rhombohedral In2Al3P4As [#160] (at the lattice parameters of In2Ga3P4As) was studied in HSE06, where its computed Eg^dir equals 1.776 eV.

Within r2SCAN, monoclinic BaCF [#12] is found to have a computed Eg^dir of 3.731 eV.

triclinic ordered AgTe0.25S1.75 [#1] ((001) plane strained biaxially by +3.6%) was studied in LDA, where its computed Eg^dir equals 1.137 eV.

Within optB88-vdW, monoclinic Na2ZnSnSTe3 [#8] (at the lattice parameters of Ag2ZnSnSTe3) is found to have a computed Eg^dir of 0.212 eV.

tetragonal intermetallic KMgBi [#129] (at 2 GPa) was studied in GW (G₀W₀@r2SCAN), where its computed Eg^dir equals 1.599 eV. When KMgBi (P4/nmm) at ambient pressure is measured, the band gap is 0.02 eV (single crystal, 5.2 K, scanning tunnelling spectroscopy).

Within M06-HF, ScAl3N4 [Amm2] (+2% biaxial strain in the (010) plane) is found to have a computed Eg^dir of 9.648 eV.

monoclinic Pt2Cu2AsPS4 [#8] (at 12 GPa) was studied in HISS+SOC, where its computed Eg^dir equals 1.918 eV.

Within PBEsol, trigonal ZnCd5Se2Te4 [#156] is found to have a computed Eg^dir of 0.261 eV.

Within evGW0@r2SCAN, AgAsO3 [R-3] is found to have a computed Eg^dir of 2.458 eV.

monoclinic Sr2Bi2O2S3 [#12] was studied in PBEsol, where its computed Eg^dir equals 1.469 eV.

orthorhombic Rb4I3BrF4 [#38] (+0.5% axial strain in the [001] direction) was studied in HSE06, where its computed Eg^dir equals 2.799 eV.

geikielite (MgTiO3) ((11-20) in-plane biaxial strain of +3%, no out-of-plane cell relaxation) was studied in HISS, where its computed Eg^dir equals 5.938 eV. Experiment gives unstrained MgTiO3 (R-3) a band gap of 3.7 eV (298 K).